CoPd5Te (P4/mmm) by r2SCAN meta-GGA → largest atomic moment 2.46 μB, magnetisation 0.00 T, size of the spin polarisation at Fermi level 0.00 %, lead of parallel spins over the best other order -12 meV per magnetic atom
Fe3Mo5O12 (P1) by r2SCAN+U → formation energy -1.83 eV per atom
Fe4Ge7Zr4 (I4/mmm) by r2SCAN meta-GGA → density 7.73 g/cm³, energy above competing phases 0 meV/atom, cohesive energy 5.08 eV/atom, states at Fermi level 0.45 per eV per atom
Ca3ZrO5 (P63/mmc) by r2SCAN meta-GGA → formation energy -3.22 eV per atom
rutile-type zirconia by r2SCAN meta-GGA → calculated least direct gap 4.13 eV; vs lab value: ZrO2 (monoclinic, P21/c): smallest direct gap 5.3 eV (electron energy loss spectroscopy)
Ba5O13Ru2Sc2 (Cmcm) by r2SCAN meta-GGA → largest atomic moment 1.53 μB, magnetisation 0.00 T, lead of parallel spins over the best other order -48 meV per magnetic atom
Y2Zr2O7 (P-1) by r2SCAN meta-GGA → shear modulus 93 GPa, Young's modulus 238 GPa
OsVO4 (I41md) by r2SCAN+U → largest atomic moment 1.03 μB, magnetisation 0.00 T, lead of parallel spins over the best other order -25.1 meV per magnetic atom
Ca2O6PdZr (C2/m) by r2SCAN meta-GGA → magnetic moment 0.00 μB per atom
F6K4Mg2NbO6Os (I4/mmm) by r2SCAN+rVV10 → calculated band gap 0.80 eV
titanyl nitrate (TiO(NO3)2) (P-421c) by r2SCAN+rVV10 → formation energy -1.19 eV per atom
Ge5C2F2 (Cmcm) by r2SCAN+rVV10 → volume 15.9 Å³ per atom
Ag2F6Li (C2/c) by HSEsol → calculated least direct gap 2.24 eV, density 4.96 g/cm³, energy above competing phases 63 meV/atom
In5Se6 (C2/m) by r2SCAN+rVV10 → formation energy -0.63 eV per atom
Al2O7Si2 (P-1) by r2SCAN meta-GGA → magnetic moment 0.00 μB per atom
Gd3O6Ru (Ia-3) by r2SCAN meta-GGA → formation energy -2.91 eV per atom